Formula  Symmetry  Case  measured  Theory  Result
Hf2Ti3N5  Immm  -  -  PBEsol  length of lattice vector a 3.067 Å; lattice parameter b 4.348 Å; c 15.30 Å; crystallographic density D<sub>x</sub> 9.290 g/cc; ⟨d<sub>NN</sub>⟩ 2.136 Å; min. internuclear distance 2.102 Å
chalcopyrite MgSiAs<sub>2</sub>  -  -  a = 5.908, c = 10.6 Å  r2SCAN  length of lattice vector a 5.912 Å; c 10.69 Å
costibite CoSbS  Pmn21  -  a = 3.608, b = 4.873, c = 5.852 Å (diffraction, on the paper's own axes), density = 6.89 g/cm³ (costibite, calculated from cell, X-ray)  PBEsol  length of lattice vector a 3.580 Å; lattice parameter b 4.788 Å; c 5.754 Å; crystallographic density D<sub>x</sub> 7.165 g/cc; ⟨d<sub>NN</sub>⟩ 2.313 Å; min. internuclear distance 2.241 Å
Ta<sub>2</sub>NbSi<sub>6</sub>  No. 21  -  -  PBE  length of lattice vector a 4.807 Å; lattice parameter b 8.329 Å; c 6.600 Å; crystallographic density D<sub>x</sub> 7.834 g/cc; ⟨d<sub>NN</sub>⟩ 2.583 Å; min. internuclear distance 2.566 Å
Hf<sub>3</sub>ZrCN<sub>3</sub>  No. 160  -  -  PBEsol  length of lattice vector a 3.213 Å; c 31.44 Å
TiWTe8  P422  -  -  PBEsol  length of lattice vector a 6.409 Å; c 6.756 Å; crystallographic density D<sub>x</sub> 7.494 g/cc; ⟨d<sub>NN</sub>⟩ 2.811 Å; min. internuclear distance 2.807 Å
ScTiH<sub>4</sub>  No. 166  Zr substituting for Ti (Zr<sub>Ti</sub>), sublattice concentration 1/4  -  PBEsol  length of lattice vector a 3.246 Å; c 15.89 Å; mean distance between the dopant and its 8 nearest neighbours 2.032 Å; change in average atomic volume 3.390 %
ordered In<sub>0.5</sub>Ga<sub>0.5</sub>P  No. 31  -  -  r2SCAN  length of lattice vector a 4.003 Å; lattice parameter b 8.049 Å; c 5.677 Å
HgZn2Sn3P6  P-4m2  Ga substituting for Sn (site 2 of 2), 1 in 6  -  PBE  length of lattice vector a 4.036 Å; c 17.47 Å; mean distance between the dopant and its 4 nearest neighbours 2.414 Å; change in average atomic volume -2.119 %
Y<sub>2</sub>Sc<sub>3</sub>In<sub>2</sub>N<sub>7</sub>  No. 44  Zr substituting for In (Zr<sub>In</sub>) (site 1 of 2), sublattice concentration 1/4  -  PBE  length of lattice vector a 3.303 Å; lattice parameter b 4.723 Å; c 23.00 Å; mean distance between the dopant and its 6 nearest neighbours 2.276 Å; change in average atomic volume -0.547 %
ordered W<sub>0.25</sub>Mo<sub>0.75</sub>N  No. 164  Nb substituting for W (Nb<sub>W</sub>), sublattice concentration 1/4  -  r2SCAN  length of lattice vector a 2.851 Å; c 11.47 Å; mean distance between the dopant and its 6 nearest neighbours 2.237 Å; change in average atomic volume 0.348 %
ordered Ga<sub>0.25</sub>Al<sub>0.75</sub>N  No. 166  -  -  PBE  length of lattice vector a 2.914 Å; c 28.58 Å